First-principles data

## Ba2MnZn2As2O2 (I4/mmm), +0.5% biaxial strain in the (001) plane
AM05 results
net magnetic moment: 0.5 μB/atom

## RbScTe2 (P63/mmc), -0.8% biaxial strain in the (0001) plane
DD-PBE0 results
calculated band gap: 1.6 eV

## Sr2AuO4 (I4/mmm)
PBEsol results
formation energy: -1.7 eV/atom

## L12 Pt3In (Pm-3m)
rSCAN results
volume: 16 Å³/atom
measured: volume 15.86 Å³/atom (diffraction)

## LaGa2Ge2 (I4/mmm)
PET-OMAD-S (machine-learned potential) results
formation energy: -0.4 eV/atom

## NaAuF4 (I4/mcm)
r²SCAN results
mean electronic relative permittivity: 2.480
long-wavelength refractive index (mean over directions): 1.575
birefringence (extraordinary less ordinary index): 0.046

## ordered Mg0.2Cd0.8S0.4Se0.6 (Imm2)
PBEsol results
remark: without LO-TO splitting
highest zone-center phonon frequency: 327 cm-1

## NiSi2 (Cmce)
HSE06 results
density of states within about 0.4 eV of the Fermi level: 0.231 states/eV per atom